DFT results

DFT (LDA) predicts that Mg$_{2}$TiSn$_{3}$O$_{10}$ (Cm) (+2.25% biaxial strain in the (001) plane) has an average in-plane stress (tensile positive) of 6.854 GPa. When Co2SiO4 (Pnma) is measured, the volume is 10.51 Å³/atom (2 K, diffraction). DFT (PBE) predicts that Co$_{2}$SiO$_{4}$ (Fd-3m) (spins alternating (001) planes) has an atomic volume of 10 Å³ per atom. PET-MAD-S 1.6 (machine-learned potential) gives Ge$_{5}$Si$_{9}$ (R3m) (-1.5% uniaxial strain along [0001]) an atomic volume of 21 Å³ per atom. DFT (PBE) predicts that Zn$_{2}$Hg$_{4}$S$_{3}$Te$_{3}$ (P3m1) (remark: doubtful: it includes the strain energy of another functional's geometry) has a formation energy of -0.3 eV/atom. optB88-vdW gives SrO (P4/nmm) (remark: doubtful: the cell is unstable against strain in DFT) a C$_{11}$ of -86.25 GPa, a C$_{12}$ of 317.7 GPa, a C$_{13}$ of -7.11 GPa, a C$_{33}$ of 89.89 GPa and a C$_{44}$ of 5.69 GPa. PET-OMAD-S (machine-learned potential) gives Ge3 S1 Se1 Te1 (Cm) a formation energy of -0.2 eV/atom. DFT (PBE) gives Fe3NiB4 (Cm) (-0.5% uniaxial strain along [100]) a maximum distance from Ni to its first-shell neighbors of 2.228 Å and a mean strain normal to the load axis of 0.153 %. When HfC (Fm-3m) is measured, the bulk modulus is 241 GPa (298 K). DFT (PBEsol) predicts that zinc-blende HfC (F-43m) has an incompressibility of 167 GPa. When unstrained Zr (hexagonal, P63/mmc) is measured, the band gap is 0 eV (a metal, no gap). DFT (LDA) predicts that alpha-Zr (-3.6% biaxial strain in the (0001) plane, other dimensions held) has a theoretical E$_{gap}$ of 0.0 eV. DFT (PBE) predicts that Pd$_{2}$Na (P6$_{3}$/mmc) has a theoretical E$_{gap}$ of 0.0 eV. PET-OMAD-S (machine-learned potential) predicts that CaCu5-type SrCu$_{5}$ (P6/mmm) (-1% biaxial strain in the (0001) plane) (remark: without LO-TO splitting) has a highest-frequency Γ mode without LO–TO splitting of 243 cm^-1. GW (G0W0 from PBE) predicts that HfZrO4 (P-4m2) (+4.5% shear strain between [001] and [110]) has a theoretical E$_{g}$ (direct) of 6.016 eV. DFT (LDA) predicts that a two-dimensional (2D) nanosheet of SnSeS (+1.5% biaxial strain in its plane) has a theoretical E$_{g}$ (direct) of 0.946 eV. DFT (PBE) predicts that CoNiO2 (R-3m) has an average DOS within approximately ±0.2 eV of the Fermi level of 0.589 states/eV per atom, an average Fermi velocity of 1.447 10⁵ m/s, a spin polarization near E$_{F}$ of -99.94 % and a largest on-site spin moment of 2.327 μ_B. DFT (PBE) gives LiVF$_{4}$ (I4$_{1}$md) (+1.2% biaxial strain in the (100) plane) a largest on-site spin moment of 1.868 μ_B. SevenNet-l3i5 (machine-learned potential) gives rock-salt MgS (Fm-3m) (-1% uniaxial strain along [001]) an E(ε) − E(0) of 0.559 meV per atom and an axial stress under uniaxial loading (tensile positive) of -1.014 GPa. DFT (PBEsol) gives a two-dimensional (2D) nanosheet of GeS$_{2}$ (+1.6% biaxial strain in its plane) a theoretical E$_{g}$ (direct) of 1.570 eV. Experiment gives NbO2 (I41/a) a volume of 11.72 Å³/atom (diffraction). DFT (PBE) predicts that rutile NbO$_{2}$ has an atomic volume of 12 Å³ per atom. vdW-DF-cx gives InGaBiCl (P6$_{3}$mc) an atomic volume of 32 Å³ per atom. When unstrained Si (Fd-3m) is measured, the volume is 20.02 Å³/atom (diffraction). SCC-DFTB (tight binding) gives R8 Si (+2% biaxial strain in the (0001) plane) an atomic volume of 19 Å³ per atom. DFT (r2SCAN) predicts that ScGaN2 (P3m1) (remark: doubtful: it includes the strain energy of another functional's geometry) has a formation energy of -1.2 eV/atom. SevenNet-l3i5 (machine-learned potential) gives HfZrGe2O8 (I-4m2) (-4.5% biaxial strain in the (001) plane) an atomic volume of 11 Å³ per atom. DFT (PBEsol) predicts that RuCo2Ni (P-6m2) has an atomic volume of 11 Å³ per atom. DFT (PBE) predicts that CaSn$_{2}$Sb$_{2}$ (P-3m1) has an average DOS within approximately ±0.2 eV of the Fermi level of 0.538 states/eV per atom.